{"compound": "PtTaTe4", "space_group": "P2/m", "method": "r2SCAN", "remark": "doubtful: it includes the strain energy of another functional's geometry", "formation energy from the elements [eV/atom]": -0.3}
{"compound": "GeSi4C5", "space_group": "P3m1", "system": "on the lattice of SnSi4C5", "method": "GFN1-xTB (tight binding)", "remark": "without LO-TO splitting", "ω_max(Γ) [cm⁻¹]": 742}
{"compound": "Ti3Te4", "space_group": "C2/m", "system": "+0.5% biaxial strain in the (001) plane", "method": "PET-OMat-S (machine-learned potential)", "mean atomic volume [Å^3/atom]": 25}
{"compound": "Ga3P2Sb", "space_group": "P3m1", "method": "r2SCAN+D3(BJ)", "formation energy from the elements [eV/atom]": -0.3}
{"compound": "Ni3Pt3Fe2", "space_group": "P-4m2", "method": "PBEsol", "formation energy from the elements [eV/atom]": -0.2}
{"compound": "CTi2O6", "space_group": "C222", "method": "SevenNet-0 (machine-learned potential)", "minimum optical phonon frequency ω_min at the Γ point (imaginary modes negative) [cm⁻¹]": 21.91}
{"compound": "TiSi2", "space_group": "Immm", "method": "PET-OMAD-S (machine-learned potential)", "mean atomic volume [Å^3/atom]": 14, "experiment": "TiSi2 (Fddd): volume = 14.14 Å³/atom (diffraction)"}
{"compound": "Bi3SbTe6", "space_group": "R3m", "system": "-1% biaxial strain in the (0001) plane", "method": "LDA", "mean atomic volume [Å^3/atom]": 32}
{"compound": "Na2Li2OSe", "space_group": "R3m", "system": "at 3 GPa", "method": "HSE06@PBE", "computed electronic band gap [eV]": 2.8}
{"compound": "Zn4CdMg3O8", "space_group": "Pm", "method": "PBE", "harmonic average of the effective mass of holes over crystal directions [m_e]": 0.714}
{"compound": "ZrV", "space_group": "Cmmm", "method": "r2SCAN", "density of states within about 0.2 eV of the Fermi energy [states/eV per atom]": 1.338, "mean Fermi velocity ⟨vF⟩ [10⁵ m/s]": 3.786, "degree of spin polarisation around EF [%]": -17.72, "largest on-site spin moment [μB]": 1.719}
{"compound": "Al2AgCo", "space_group": "P4/mmm", "system": "-3.6% biaxial strain in the (001) plane", "method": "PBEsol", "total magnetic moment per atom [μ_B/atom]": 0.1}
{"compound": "TiZrZn2O6", "space_group": "C2/m", "system": "+2% biaxial strain in the (001) plane", "method": "PBE", "a-axis lattice constant [Å]": 12.95, "length of lattice vector b [Å]": 3.230, "lattice parameter c [Å]": 6.665, "ρ [g/cc]": 4.635, "mean nearest-neighbour distance [Å]": 1.961, "distance from oxygen to the closest atom in its first coordination shell [Å]": 1.905}
{"compound": "TiFe2BaO6", "space_group": "R3", "method": "PBE", "remark": "doubtful", "electron effective mass m* [m_e]": 4.52}
{"compound": "PbGe2SnTe5", "space_group": "P3m1", "system": "P3m1 order with 10% unlike pairs", "method": "rev-vdW-DF2", "mean atomic volume [Å^3/atom]": 30}
{"compound": "Ir2LiNaO4", "space_group": "P2/m", "method": "MACE-MPA-0 (machine-learned potential)", "B0 [GPa]": 111}
{"compound": "Al3NPAs", "space_group": "P3m1", "method": "PBEsol", "B0 [GPa]": 94}
{"compound": "Al4Zn3MnTa4", "space_group": "Amm2", "method": "PBE", "mean atomic volume [Å^3/atom]": 15}
{"compound": "BiSbSTe2", "system": "ultrathin sheet, -1% biaxial strain in its plane", "method": "HSE06", "valence band maximum below the vacuum level [eV]": 5.4}
{"compound": "Mg2TiB6", "space_group": "Cmmm", "method": "PET-OMat-S (machine-learned potential)", "mean atomic volume [Å^3/atom]": 9}
{"compound": "HfZrGa", "space_group": "Ima2", "method": "PET-OMAD-S (machine-learned potential)", "minimum optical phonon frequency ω_min at the Γ point (imaginary modes negative) [cm⁻¹]": 78.80}
{"compound": "Zn4MgS5", "space_group": "R3m", "method": "PBEsol", "ρ [g/cc]": 3.734, "mean nearest-neighbour distance [Å]": 2.328, "a-axis lattice constant [Å]": 3.823, "lattice parameter c [Å]": 47.02, "mean bond length between the S site and its 4 nearest neighbours [Å]": 2.345}
{"compound": "TaRuO4", "space_group": "Cmmm", "method": "PBEsol", "remark": "doubtful: it includes the strain energy of another functional's geometry", "formation energy from the elements [eV/atom]": -1.9}
{"compound": "CrLa2O6", "space_group": "I-42m", "system": "-1.5% biaxial strain in the (001) plane, other dimensions held", "method": "r2SCAN", "computed electronic band gap [eV]": 2.4, "experiment": "unstrained CrLa2O6 (C2/c): band gap = 2.39 eV (powder, diffuse reflectance absorption edge)"}
{"compound": "Ti2HfN2O", "space_group": "I4mm", "method": "MACE-MPA-0 (machine-learned potential)", "mean atomic volume [Å^3/atom]": 11}
{"compound": "Cu2SiO4", "space_group": "I41/amd", "system": "+1.6% biaxial strain in the (001) plane", "method": "SevenNet-l3i5 (machine-learned potential)", "mean atomic volume [Å^3/atom]": 11}
{"compound": "MgTi", "space_group": "Pm-3m", "method": "LDA", "mean atomic volume [Å^3/atom]": 18}
{"compound": "Pb7Se6Te", "space_group": "C2/m", "method": "HSE06", "computed electronic band gap [eV]": 0.8}
{"compound": "3R-WS2", "space_group": "R3m", "system": "+2% uniaxial strain along [0001], other dimensions held", "method": "MACE-MPA-0+D3(BJ) (machine-learned potential)", "E_strained − E_unstrained [meV atom⁻¹]": 0.948, "longitudinal stress in uniaxial tension (+) or compression (−) [GPa]": 0.841}
{"compound": "stishovite (SiO2)", "system": "+0.75% shear strain between [110] and [001]", "method": "PBEsol", "remark": "doubtful: differences from other cells or methods may come from unequal k-meshes, smearings or other settings", "low-frequency dielectric constant": 11, "experiment": "unstrained SiO2 (amorphous, vitreous silica): static permittivity = 4"}
{"compound": "w-InN", "method": "LDA", "a-axis lattice constant [Å]": 3.498, "lattice parameter c [Å]": 5.654, "ρ [g/cc]": 7.139, "mean nearest-neighbour distance [Å]": 2.133, "distance from nitrogen to the closest atom in its first coordination shell [Å]": 2.133, "maximum first-shell N–neighbour separation r_max [Å]": 2.141, "experiment": "a = 3.533, c = 5.693 Å (hexagonal), density = 6.78 g/cm³ (wurtzite)"}
{"compound": "Ni3PdCo2Fe2", "space_group": "Pmm2", "method": "EAM (force field)", "mean atomic volume [Å^3/atom]": 12}